First-principles data

Formula; Symmetry; System; Theory; Remark; Result; observed
zinc-blende ZnSe; F-43m; -; GGA-PBE; without LO-TO splitting; highest phonon wavenumber at q = 0 (without LO–TO splitting) 216 cm-1; highest zone-centre phonon = 205 cm⁻¹ (zinc blende, powder, 300 K, Raman scattering)
Fe2Co3Pt; Cmmm; -; GGA-PBEsol; -; longest Pt–X distance (X = first-shell neighbor) 2.855 angstrom; -
monoclinic AlBN2; Cm, #8; +1.6% biaxial strain in the (100) plane; GGA-PBEsol; without LO-TO splitting; highest phonon wavenumber at q = 0 (without LO–TO splitting) 1099 cm-1; -
orthorhombic Ag5CuGe2; Pmm2, #25; -; GGA-PBE; -; density of states within about 0.2 eV of the Fermi energy 0.263 states/eV per atom; -
hexagonal Cu2SeTe; P-6m2, #187; +1.6% uniaxial strain along [0001]; GGA-PBEsol; -; mean strain normal to the load axis -0.584 %; -
trigonal In3Ga2AlN6; P3m1, #156; +3% uniaxial strain along [11-20]; HSE06@PBE; -; calculated Eg (direct) 1.093 eV; -
tetragonal Fe4S3Te; P4mm, #99; -; PBE+D3(BJ); -; magnetic moment 0.04 μB/atom; -
tetragonal KLaSn2O6; P4/mmm, #123; -; GGA-PBEsol; -; "cell parameter a 4.050 angstrom; c 8.185 angstrom; crystallographic density Dx 6.326 g/cc; average nearest-neighbor distance ⟨dNN⟩ 2.187 angstrom; shortest Sn–X distance (X in the first shell) 2.015 angstrom; longest Sn–X distance (X = first-shell neighbor) 2.078 angstrom"; -
tetragonal ThPt2Si2; I4/mmm, #139; -3.6% biaxial strain in the (100) plane; PET-MAD-S 1.6 (machine-learned potential); -; volume per atom 17.0 Å³/atom; -
tetragonal La2RuAlO6; P4/mmm, #123; -; r²SCAN; -; magnetic moment 0.10 μB/atom; -
Fe2AuGa; P4/mmm; -; GGA-PBEsol; -; volume per atom 13.6 Å³/atom; -
CoSi; Pmmn; -; RPBE; doubtful: it includes the strain energy of another functional's geometry; structural energy difference relative to the P213 form 180.4 meV atom⁻¹; -
InGaSSe; P-6m2; -1% uniaxial strain along [0001]; PBE+D3(BJ); -; calculated band-gap energy 0.57 eV; -
CuPt-ordered GaAlAs2; -; -; PET-OMat-S+D3(BJ) (machine-learned potential); -; "isotropic shear modulus μ (Hill approximation) 39.91 GPa; E_VRH 100.6 GPa; ν_VRH 0.260; empirical-model Hv 6.026 GPa; longitudinal wave velocity of the polycrystalline aggregate 5.243 km s⁻¹; transverse wave speed cT in a polycrystalline solid 2.986 km s⁻¹"; -
PtZnSi2; P-3m1; -; DFT-LDA; -; volume per atom 16.2 Å³/atom; -
HfTiTaN3; P-3m1; P-3m1 order with 33% unlike pairs; GGA-PBE; doubtful: it includes the strain energy of another functional's geometry; relative energy vs. P3m1 ordering 0.452 meV atom⁻¹; -
thortveitite-type Mg2P2O7; -; -; r²SCAN; -; volume per atom 10.6 Å³/atom; volume = 10.69 Å³/atom (diffraction)
WSSe; -; two-dimensional structure, -1.2% biaxial strain in its plane; GGA-PBEsol; -; lowest Γ-point phonon frequency excluding acoustic modes (imaginary reported as negative) 203.3 cm-1; -
trigonal RuSe2; P-3m1, #164; -; r2SCAN+rVV10; -; volume per atom 19.4 Å³/atom; RuSe2 (Pa-3): volume = 17.42 Å³/atom (diffraction)
TiCl3; -; two-dimensional structure; r2SCAN+rVV10; -; ionization potential (IP) 5.70 eV; -
monoclinic ZrTiCl8; P2, #3; +1.5% biaxial strain in the (001) plane, other dimensions held; r2SCAN+D3(BJ); -; "strain energy 0.761 meV atom⁻¹; average in-plane normal stress (+ tensile, − compressive) 0.593 GPa"; -
trigonal Ge2TiSbTe5; P3m1, #156; -1% uniaxial strain along [11-20]; rev-vdW-DF2; -; magnetic moment 0.11 μB/atom; -
1T-TiSe2; P-3m1, #164; -; DFT-LDA; -; volume per atom 19.7 Å³/atom; volume = 21.80 Å³/atom (diffraction)
trigonal Hg4Zn4S7Se; P3m1, #156; -; GGA-PBE; -; volume per atom 23.8 Å³/atom; -